Within SOGGA, MgGeF6 [Fm-3m] (remark: doubtful) is found to have a hole mass (harmonic mean over directions) of 2.724 m_e.
ZnSiN2 [I-42d] ((110)-plane biaxial strain: +2%, cell clamped out of plane) was studied in r²SCAN (remark: without LO-TO splitting), where its highest zone-center phonon frequency equals 855 cm⁻¹.
Within optB86b-vdW, MgCd2Hg2Se5 [I-4m2] (-3.6% uniaxial strain along [110]) is found to have a volume of 29 Å³ per atom.
Within TM, B2 AlRh [Pm-3m] is found to have a volume of 13 Å³ per atom.
Within PBEsol, NbTa3Li4O12 [Im-3m] is found to have a Poisson's ratio (Hill average) of 0.279, a longitudinal speed of sound in a polycrystal of 7.697 km/s, a transverse speed of sound in a polycrystal of 4.260 km/s and an elastic Debye temperature of 615.1 K.
Zn2Be2Te3S [Pm] was studied in SG4 (remark: doubtful), where its mean electronic relative permittivity equals 8.072 and its long-wavelength refractive index (mean over directions) equals 2.841.
AlInCu2Se4 [I-4] was studied in PET-OMAD-S (machine-learned potential), where its shear modulus (Hill average) equals 22.73 GPa, its Young's modulus (Hill average) equals 61.03 GPa, its elastic constant C11 equals 82.33 GPa, its elastic constant C12 equals 54.83 GPa, its elastic constant C13 equals 56.12 GPa and its elastic constant C33 equals 82.57 GPa.
Experiment gives N2 (Pa-3) at ambient pressure a highest zone-centre phonon of 2328 cm⁻¹ (Raman). N [P63/mmc] (at 1.5 gigapascals) was studied in PBEsol+D3(BJ) (remark: without LO-TO splitting), where its highest zone-center phonon frequency equals 2375 cm⁻¹.
Within PBEsol, GaZn2AgSr [Imm2] is found to have a lowest optical phonon at the zone centre (negative if imaginary) of 40.51 cm⁻¹.
CuTiSc [P4/nmm] was studied in PET-OMAD-S (machine-learned potential), where its volume equals 17 Å³ per atom.
Within r²SCAN, FeLu2KSe6 [R-3] (remark: without LO-TO splitting) is found to have a highest zone-center phonon frequency of 197 cm⁻¹.
Within PBEsol, In4PBiSb2 [R3m] is found to have a volume of 33 Å³ per atom.